FeLa$_2$O$_6$Ti in P4/mmm / CHGNet 0.3.0 (machine-learned potential) / bulk elastic modulus: 164 GPa
Al$_5$GaP$_6$ in P31m / DFT (PBE) / bulk elastic modulus: 82 GPa
Au in Fm-3m / DFT (PBE) / bulk elastic modulus: 141 GPa [measured: bulk modulus = 166 GPa (fcc)]
face-centered cubic platinum / DFT (PBE) / bulk elastic modulus: 245 GPa [measured: bulk modulus = 280 GPa (polycrystal, annealed, commercial purity)]
ordered Sn$_{0.4375}$Ge$_{0.1875}$Si$_{0.375}$ in Pm / PET-MAD-S 1.6 (machine-learned potential) / bulk elastic modulus: 56 GPa
diamond-cubic germanium in Fd$\bar{3}$m / GFN1-xTB (tight binding) / bulk elastic modulus: 69 GPa [measured: bulk modulus = 77.2 GPa (diamond, 298 K)]
Al5P4Bi in I-4 / PET-OMat-S (machine-learned potential) / bulk elastic modulus: 70 GPa
indium(III) nitride (InN) in P$\bar{6}$m2 / GFN1-xTB (tight binding) (remark: doubtful: the cell is unstable against strain in DFT) / bulk elastic modulus: 108 GPa [measured: InN (P63mc): bulk modulus = 126 GPa (powder)]
ordered ZnSe$_{0.5}$Te$_{0.5}$ in Pmmm / DFT (PBE) / bulk elastic modulus: 70 GPa
CuPt-ordered In2PAs in R3m / GFN1-xTB (tight binding) / bulk elastic modulus: 60 GPa
trisilicon tetranitride (Si$_3$N$_4$) in Fd$\bar{3}$m, with the lattice vectors of Ge$_3$N$_4$ / PET-MAD-S 1.6+D3(BJ) (machine-learned potential) / bulk elastic modulus: 136 GPa [measured: unstrained Si3N4 (P63/m): bulk modulus = 270 GPa (equation of state)]
half-Heusler yttrium palladium bismuthide / DFT (r2SCAN) / bulk elastic modulus: 86 GPa
AsGaIn$_2$P$_2$ in P3m1 / DFT (r2SCAN) / bulk elastic modulus: 69 GPa
Zn3S2Se in I-4m2 / PBE+D3(BJ) / bulk elastic modulus: 72 GPa
N$_8$PbSi$_5$ in F$\bar{4}$3m / PET-OMAD-S (machine-learned potential) / bulk elastic modulus: 275 GPa
ordered ZnS$_{0.5}$Se$_{0.5}$ in P4/mmm / PW91 / bulk elastic modulus: 77 GPa